First-principles data

MACE-MPA-0 (machine-learned potential) run on TiWAl6 (space group P4/mmm), W-site vanadium, 1/4 substitution finished: energy of substitution = -0.32 eV
DFT-PBEsol run on TiGaSb (space group Fdd2) finished: DOS within ~0.2 eV of EF = 0.389 states/eV per atom
PBE+D3(BJ) run on TiSnS2Se2 (space group Pm) (remark: without LO-TO splitting) finished: highest Γ-point phonon frequency = 334 cm^-1
DFT-r2SCAN run on In2GaTe3 (space group P-3m1), In-site Sn, 25% Sn doping finished: DOS within ~0.4 eV of EF = 0.377 states/eV per atom
DFT-PBEsol run on ordered Ge1.5Si1.5N4 (space group R-3m), neutral Ge on the Si site (6-fold site), 28-atom supercell finished: average displacement of first-nearest-neighbor atoms away from the defect site = 0.063 Å, maximum host-atom displacement = 0.067 Å
DFT-PBEsol run on ordered InAs0.8Sb0.2(11-20) slab (space group R3m), d_slab = 6.6 Å finished: ⟨dNN⟩ = 2.652 Å, film thickness t from the outermost nuclear positions = 5.247 Å, shortest interatomic distance = 2.616 Å
DFT-r2SCAN run on Hf3VN4 (space group C2/m) finished: volume = 10.8 Å³/atom
DFT-PBE run on WO3 (space group P-1), neutral W vacancy (site 3 of 4), 32-atom cell, O-rich finished: E_form = 3.04 eV
SCAN run on CsCl-type RhIn finished: DOS within ~0.2 eV of EF = 0.512 states/eV per atom, avg. Fermi velocity vF = 3.968 10⁵ m/s
r²SCAN+D3(BJ) run on MgGeN2(11-20) slab (space group P3m1), d_slab = 8.1 Å finished: ionization energy = 5.05 eV
DFT-PBE run on GeSiN2O (space group Cm), (010) surface, 7.5 Å film finished: computed lowest direct bandgap = 1.577 eV
revPBE+D3(BJ) run on monoclinic Ga2O3(100) slab, d_slab = 6.0 Å finished: computed band-gap energy = 2.34 eV [lab value: bulk Ga2O3 (β, C2/m): optical gap = 4.7 eV (single crystal, (100) face, UV transmission)]
DFT-PBE run on ZrSn3S8 (space group R-3m), S-site P (next to 3 Sn), 1/16 substitution (remark: doubtful: it includes the strain energy of another functional's geometry) finished: energy of substitution = 1.83 eV
PBE+rVV10L run on Si2CGe (space group Pmm2) finished: DOS within ~0.4 eV of EF = 0.118 states/eV per atom
HSE06@PBE run on neighborite (NaMgF3), (001) slab, d_slab = 5.3 Å finished: computed band-gap energy = 7.85 eV
PBE+D3(BJ) run on TiS3 (space group P21/m) finished: volume = 17.8 Å³/atom [lab value: volume = 18.12 Å³/atom (293 K, diffraction)]
DFT-PBEsol run on CaCr2O4 (space group I41/amd), Cr-site Pt, 1/8 substitution finished: a-axis lattice constant = 6.043 Å, unit-cell edge length c = 9.015 Å, ⟨d⟩ from the doped site to its 6 NNs = 2.316 Å, lattice volume change on a per-atom basis = 1.606 %
DFT-PBE run on zinc blende InSb(110) slab, d_slab = 4.7 Å finished: ⟨dNN⟩ = 2.829 Å, film thickness t from the outermost nuclear positions = 2.993 Å, shortest interatomic distance = 2.829 Å
HSEsol run on BiSbSe3, neutral missing Se atom (next to 3 Bi and 3 Sb) in a sheet, 35-atom supercell (remark: doubtful) finished: ionization energy = 5.86 eV
PET-OMat-S (machine-learned potential) run on Pt3IrSi4 (space group Cm) finished: formation enthalpy = -0.71 eV atom⁻¹
r²SCAN+D3(BJ) run on TiPt2S2Se4 (space group Cm), free-standing 2D crystal, 2-layer stack finished: ⟨dNN⟩ = 2.437 Å, out-of-plane distance between the outermost atoms = 8.970 Å, average interlayer spacing = 5.824 Å
DFT-HSE06 run on GeS, S-site Sb in a sheet, 6.25% Sb doping (remark: doubtful: the step to a band edge, which was taken from another method's bands, may not hold here) finished: E_vac − E_CBM = 4.82 eV
PBE+D3(BJ) run on rock salt LiF, neutral interstitial Li, lithium-rich, 54 atoms/cell (remark: doubtful: it includes the strain energy of another functional's geometry) finished: E_form = 4.75 eV
DFT-PBE run on ordered PdGe0.5Si0.5 (space group Pmc21) finished: DOS within ~0.4 eV of EF = 0.278 states/eV per atom